First-principles data

Calculations on CuInTe2 (I-42d) with MS2 yield a rigidity modulus μ of the isotropic aggregate of 21.3 GPa, an aggregate Young's modulus of 56.1 GPa, a Poisson's ratio (polycrystalline average) of 0.315, a single-crystal elastic constant C11 of 68.8 GPa, a single-crystal elastic constant C12 of 42.1 GPa and a single-crystal elastic constant C13 of 41.7 GPa. When it is measured, the Young's modulus is 64 GPa (chalcopyrite, ultrasound) and the Poisson's ratio is 0.313. With r²SCANh, we obtain for cubic potassium tantalate a rigidity modulus μ of the isotropic aggregate of 139 GPa, an aggregate Young's modulus of 344 GPa, a Poisson's ratio (polycrystalline average) of 0.234, a single-crystal elastic constant C11 of 476 GPa, a single-crystal elastic constant C12 of 85.9 GPa and a single-crystal elastic constant C13 of 85.9 GPa. In the lab, it shows a shear modulus of 124 GPa, a Young's modulus of 316 GPa, a Poisson's ratio of 0.27, a C11 of 434.4 GPa (cubic perovskite, single crystal, Brillouin scattering) and a C12 of 102.7 GPa (cubic perovskite, single crystal, Brillouin scattering). Calculations on scheelite hafnium germanate with r²SCANh yield a rigidity modulus μ of the isotropic aggregate of 108 GPa, an aggregate Young's modulus of 284 GPa, a Poisson's ratio (polycrystalline average) of 0.307, a single-crystal elastic constant C11 of 456 GPa, a single-crystal elastic constant C12 of 188 GPa and a single-crystal elastic constant C13 of 148 GPa. With r²SCANh, we obtain for zircon gadolinium vanadate a rigidity modulus μ of the isotropic aggregate of 50.0 GPa, an aggregate Young's modulus of 134 GPa, a Poisson's ratio (polycrystalline average) of 0.337, a single-crystal elastic constant C11 of 246 GPa, a single-crystal elastic constant C12 of 45.6 GPa and a single-crystal elastic constant C13 of 87.3 GPa.